First-principles data

* GaAl5As6 (Pmm2): GGA-PBEsol minimum optical phonon frequency ω_min at the Γ point (imaginary modes negative) 60.96 cm⁻¹, average high-frequency dielectric constant 10.19, long-wavelength refractive index n_∞ averaged over polarisation directions 3.192
* monoclinic In2Ge2O7: HSE06@PBE calculated direct gap E_g,dir 3.440 eV [measured: band gap 4.43 eV]
* W3MoSe8 (Pmm2, no. 25), +4.5% biaxial strain in the (010) plane: GFN1-xTB (tight binding) calculated direct gap E_g,dir 1.135 eV
* Fe4Co (Fmmm, no. 69), +2.25% shear strain between [100] and [010]: MEAM (force field) strain energy 2.336 meV per atom, shear stress 2.868 GPa
* Mg3CdO4 (Pm-3m, no. 221): revPBE atomic volume 11.3 Å3/atom
* PrFe4Sb2 (P4_2/mnm, no. 136): GGA-PBE atomic volume 18.2 Å3/atom
* BaC2 (C2/c): PET-OMAD-S (machine-learned potential) energy per atom referenced to the I4/mmm structure -19.92 meV per atom
* YTaO4 (I-4m2): GGA-PBE atomic volume 14.9 Å3/atom [measured: YTaO4 (P2/c): volume 12.25 Å³/atom (diffraction)]
* AuAsO2 (R-3m): MACE-MPA-0 (machine-learned potential) (remark: without LO-TO splitting) highest Γ-point phonon frequency 480 cm⁻¹
* Hf3NbO8 (Pm-3m, no. 221), +3% biaxial strain in the (001) plane, other dimensions held: r²SCAN (remark: doubtful: the average over energy may be far from the value at the Fermi level itself, and can even change the other way) electronic DOS in a window of about ±0.4 eV centered on the Fermi energy 0.338 states/eV per atom
* Sc5AlN6 (P-3m1): GGA-PBEsol shear modulus (VRH average) 159.1 GPa, Young's modulus (Voigt–Reuss–Hill average) 384.1 GPa, elastic stiffness constant C11 437.4 GPa, elastic stiffness constant C12 117.8 GPa, elastic stiffness constant C13 99.11 GPa, elastic stiffness constant C33 459.8 GPa
* TiWO5 (I4mm, no. 107), on the lattice of HfWO5: GGA-PBE calculated direct gap E_g,dir 0.528 eV
* TiNbAl6 (C2/m), +2% biaxial strain in the (100) plane: LDA electronic DOS in a window of about ±0.2 eV centered on the Fermi energy 0.357 states/eV per atom, strain energy 11.22 meV per atom, direction-averaged in-plane stress σ_ip (positive for tension) 5.726 GPa
* Pb3Cd2S4Se (R3m, no. 160): GGA-PBE conduction-band effective mass 0.19 m_e
* Pb2NbTiO6 (P4/mmm, no. 123): SevenNet-0 (machine-learned potential) (remark: without LO-TO splitting) highest Γ-point phonon frequency 463 cm⁻¹
* BaFCl (F-43m, no. 216): GGA-PBE minimum optical phonon frequency ω_min at the Γ point (imaginary modes negative) 84.48 cm⁻¹
* Tl3CeF6 (Fm-3m, no. 225), at 1 GPa: GGA-PBEsol electronic DOS in a window of about ±0.2 eV centered on the Fermi energy 0.473 states/eV per atom, near-E_F spin polarization 61.17 %, maximum atom-resolved spin moment 0.643 Bohr magnetons
* NbTiGe2Si2 (F222, no. 22): MACE-MPA-0 (machine-learned potential) formation enthalpy -0.47 eV atom⁻¹
* Ru2Cl3I3 (Amm2, no. 38): PET-OMat-S (machine-learned potential) (remark: doubtful: it includes the strain energy of another functional's geometry) formation enthalpy -0.46 eV atom⁻¹
* BaS (P6_3/mmc, no. 194), +1.6% uniaxial strain along [1-100]: GGA-PBEsol mean transverse normal strain -0.452 %
* RuCo2NiSi8 (Cmmm), at 5 GPa: GGA-PBEsol maximum first-shell bond length around silicon 2.941 Å, relative volume variation -2.501 %
* SnHfSi2O8 (C2, no. 5), on the lattice of SnGeSi2O8: GGA-PBE (remark: doubtful) hole eff. mass (directional harmonic avg.) 3.485 m_e
* WMoS4 (Pm), +2.25% biaxial strain in the (001) plane: r²SCAN calculated direct gap E_g,dir 1.467 eV [measured: unstrained Mo0.5W0.5S2 (alloy, 2H, P63/mmc): smallest direct gap 1.94 eV (80 K, reflectance spectroscopy)]
* MgZnSi2O6 (R3, no. 146): rigid-ion Morse (force field) elastic stiffness constant C44 63.75 GPa, Poisson's ratio (Voigt–Reuss–Hill average) 0.322, polycrystalline longitudinal sound velocity 8.250 km/s, transverse elastic wave velocity in the polycrystal 4.229 km/s, θ_D^el 674.0 K